First-principles data

Hg₃Te₂Br₂ (I2₁3) by r2SCAN+rVV10 -> E_f -0.4 eV/atom
Ca₃Pd₁₃Sb₂ (Cmmm) by DFT-r2SCAN -> mean atomic volume 19 Å3/atom
Hf₃Ru₂Au₄ (I4/mmm) by DFT-r2SCAN -> maximum magnetic moment on an individual atom 0.30 Bohr magnetons, magnetisation μ0M 0.03 T, unsigned degree of spin polarisation at EF 19 %, energy change from FM to the most stable non-FM ordering 0.0 meV per magnetic atom
PrGaSi (I4₁md) by DFT-r2SCAN -> mean atomic volume 22 Å3/atom
Ca3Cu4Ge4 (Immm) by DFT-PBEsol -> mean atomic volume 18 Å3/atom
InZrTe₂ (R3m) by r2SCAN+rVV10 -> E_f -0.7 eV/atom
AcNi₄In (Cmmm) by DFT-r2SCAN -> magnetic moment per atom 0.0 μB per atom
Pt₂Be (Fm3̄m) by DFT-PBE -> mean atomic volume 14 Å3/atom
(111)-oriented germanium strained by +0.5% and fully capped with CH₃ and SiH₃ groups in a 2:1 ratio by DFT-PBEsol -> grafting energy 0.265 eV per site
10^17.5 cm⁻³ Si in AlGaN with 85% Al, grown at 1300 °C and Δμ(N) = −1 eV by HSE (32% exact exchange) defect energies with charge neutrality -> log10 of the free electron concentration in cm⁻³ 17.25, common logarithm of the number of immobile negative charges per cubic centimetre 16.78, supersaturation μ − μ_sat of the donor species -0.135 eV
CsPt₂P₂ (I4/mmm), (001) face by r2SCAN+rVV10 -> surface formation energy 0.5 J/m²
Ti5Sn3 (P63/mcm) by DFT-r2SCAN -> mean atomic volume 19 Å3/atom; vs lab value: volume = 19.13 Å³/atom (diffraction)
Y₂GeI₂ (R3̄m) by r2SCAN+rVV10 -> interlayer sliding barrier 1.21 meV Å⁻²
Na₂HgO₂ (I4/mmm) by r2SCAN+rVV10 -> density ρ 6.19 g/cc, E_hull (compound itself excluded from the hull) -146 meV per atom, atomisation energy per atom 2.97 eV/atom
BeTe (P4₂/mnm) by DFT-HSE06 -> magnetic moment per atom 0.0 μB per atom
K₃Bi₄Te₈ (R3̄m) by DFT-r2SCAN -> E_f -0.6 eV/atom
TlTe (Fm-3m) by DFT-PBE -> calculated energy band gap 0.0 eV
Na₃MoO₄Cl (P4/nmm) by r2SCAN+U -> mean atomic volume 16 Å3/atom; vs lab value: volume = 16.66 Å³/atom (296 K, diffraction)
B2 MgAu (Pm3̄m), (110) face by RPBE -> adsorption energy of atomic nitrogen at the GGA-RPBE level 1.12 eV
δ-YH2 (Fm-3m) by r2SCAN+rVV10 -> E_f -0.8 eV/atom; vs lab value: formation enthalpy = -54 kcal/mol (298.15 K)
Nb–VO–Sr complex (threefold O site) in HfO₂ at Δμ(O) = −3 eV by our DFT code (r2SCAN, Freysoldt) -> first-electron trap depth 1.86 eV, effective correlation energy U 0.527 eV, BE 2.25 eV
CrGeTe₂ (P4/mmm) by r2SCAN+rVV10 -> E_f -0.2 eV/atom
AlSb:Hg (N_Hg = 10^20.1 cm⁻³, T_growth = 900 °C, anion share = 0.75) by VASP (PBEsol) (remark: in holes, at the solubility limit) -> base-10 logarithm of the doping limit per cm³ 19.95
CaCuOCl (Cmcm) by DFT-HSE06 -> calculated minimum direct band gap 3.67 eV
KBaFe₂O₆ (R3̄m) by r2SCAN+U -> density ρ 5.04 g/cc
Ag3Bi5Br12 (R3) by DFT-r2SCAN -> density ρ 5.36 g/cc, E_hull (compound itself excluded from the hull) 58 meV per atom, atomisation energy per atom 2.41 eV/atom
SrNi₂Ge₂ (I4/mmm), (103) face, NM calculation by DFT-r2SCAN -> surface formation energy 0.9 J/m²
BaTiF₆ (R3̄m) by DFT-r2SCAN -> self-trapping energy EST for electrons 1.37 eV, electron polaron level below the CBM 2.82 eV, electron polaron hopping barrier 0.47 eV
Ba₃WN₄ (Pbca) by DFT-r2SCAN -> magnetic moment per atom 0.0 μB per atom
SrThI₆ (P3̄1c), interstitial H atom by the study of a defect (r2SCAN+rVV10, against HSE06's band edges, with one trapped carrier's self-interaction removed) -> defect formation energy E_f (EF at midgap, most favorable chemical potentials) 2.00 eV
Ba₂ScSn₂ (Cmmm) by DFT-r2SCAN -> mean atomic volume 37 Å3/atom
Cs₂Mg(OCN)₄ (I4̄2m) by DFT-r2SCAN -> magnetic moment per atom 0.0 μB per atom